face-centered cubic elemental antimony; DFT-LDA; volume: 26 Å³/atom [experiment: volume = 24.49 Å³/atom (diffraction)]
delta-niobium(III) nitride; r2SCAN meta-GGA (remark: doubtful); density of states within about 0.2 eV of the Fermi level: 0.425 states/eV per atom
Mg2Sr2Li2O5 (No. 164); MACE-MPA-0 (machine-learned potential) (remark: without LO-TO splitting); highest zone-center phonon: 573 cm-1
AlN (Fm-3m); r2SCAN meta-GGA; calculated band gap: 5.6 eV [experiment: AlN (adamantine, P63mc): band gap = 6.2 eV (300 K)]
NbNaSe2 (No. 194), +1.2% (0001) biaxial strain; DFT (PBEsol); volume: 20 Å³/atom [experiment: unstrained NbNaSe2 (P63/mmc): volume = 20.10 Å³/atom (diffraction)]
HgCd4Te5 (No. 44), uniaxial ε_[100] = +1.5%, ε⊥ = 0; Stillinger-Weber (force field); energy relative to the unstrained cell: 1.633 meV/atom; uniaxial stress, positive in tension: 1.024 GPa
Cd2SSe (No. 156); PET-OMat-S (machine-learned potential); lowest optical phonon at the zone centre (negative if imaginary): 39.47 cm⁻¹
rock-salt chromium(III) nitride (No. 225); PET-OMat-S (machine-learned potential) (remark: not the ground state); longitudinal speed of sound in a polycrystal: 7.829 km/s; transverse speed of sound in a polycrystal: 4.672 km/s; elastic Debye temperature: 745.9 K
orthorhombic magnesium silicon nitride; r²SCAN+D3(BJ); calculated band gap: 4.8 eV [experiment: band gap = 5.6 eV (X-ray emission and absorption)]
Hf2TiSi6 (No. 21); PET-OMat-S (machine-learned potential); volume: 16 Å³/atom
CoFe (Cmmm); MACE-MPA-0 (machine-learned potential); energy relative to the Pmm2 structure: -1.67 meV/atom
NiMnSb2 (No. 164); DFT (PBE) (remark: not the ground state); formation energy: -0.1 eV/atom
HgCu2SiSe4 (No. 82), (001) biaxial strain, ε∥ = -2.4%, ε⊥ = 0; DFT (PBEsol) (remark: doubtful: the gap is so narrow that the bands may be crossed or inverted); calculated band gap: 0.1 eV
Cs2FBr (No. 123); DFT (PBE); volume: 34 Å³/atom
Ga3InP3Sb (No. 25), under uniaxial strain of +2.4% in the [100] direction; DFT (PBE); longest distance from P to its first shell of neighbours: 2.586 Å; mean transverse strain: -0.514 %
cubic cadmium difluoride, uniaxial ε_[110] = -4.5%, ε⊥ = 0; PET-OMat-S (machine-learned potential); energy relative to the unstrained cell: 11.98 meV/atom; uniaxial stress, positive in tension: -6.630 GPa
GeSi3C3Sn (P3m1), +2% biaxial strain in the (0001) plane; RPBE; density of states within about 0.4 eV of the Fermi level: 0.117 states/eV per atom
β-plumbous fluoride, -1.2% (001) biaxial strain; DFT (PBE); energy relative to the unstrained cell: 2.159 meV/atom; mean in-plane stress, positive in tension: -1.260 GPa
Sn2Si2CGe3 (No. 160); DFT-LDA; volume: 21 Å³/atom
Hf2CaBaO6 (No. 225); DFT (PBEsol); volume: 14 Å³/atom
Ga2AlInO6 (No. 8); DFT (PBEsol); formation energy: -2.1 eV/atom
Ba2CaTi3O9 (Cmmm), +3.6% shear strain between [001] and [100]; DFT (PBEsol); calculated smallest direct gap: 1.828 eV
AlGa6As3Sb4 (No. 160); DFT (PBE); volume: 27 Å³/atom
ZnSe2O5 (zinc diselenite) (No. 15), same cell size and shape as CdSe2O5; DFT (PBEsol); mean distance to the nearest neighbour: 1.753 Å; mean distance from the Zn site to its 6 nearest neighbours: 2.194 Å
Ru2CuP2I2 (No. 216), under uniaxial strain of +0.5% in the [111] direction; DFT (PBE); density of states within about 0.4 eV of the Fermi level: 0.439 states/eV per atom; energy relative to the unstrained cell: 0.110 meV/atom
Y4PSe3 (Pm-3m); DFT (PBE); formation energy: -1.8 eV/atom
PbHfSr2O6 (No. 83); DFT (PBEsol); volume: 14 Å³/atom
In2O3 (C2/m), -2% biaxial strain in the (100) plane; PET-OMAD-S+D3(BJ) (machine-learned potential); volume: 13 Å³/atom [experiment: unstrained In2O3 (R-3c): volume = 12.61 Å³/atom (diffraction)]
hexagonal nickel monoantimonide; DFT-LDA; volume: 16 Å³/atom [experiment: volume = 17.28 Å³/atom (diffraction)]
InAlTe3 (Cm); PBE+D3(BJ); lowest optical phonon at the zone centre (negative if imaginary): 24.75 cm⁻¹
BiSb3Se6, sheet; revPBE; ionization potential: 5.4 eV
SnMg4SiO8 (No. 216), (001) biaxial strain, ε∥ = +3%, ε⊥ = 0; PBE+D3(BJ); electron effective mass: 0.30 m_e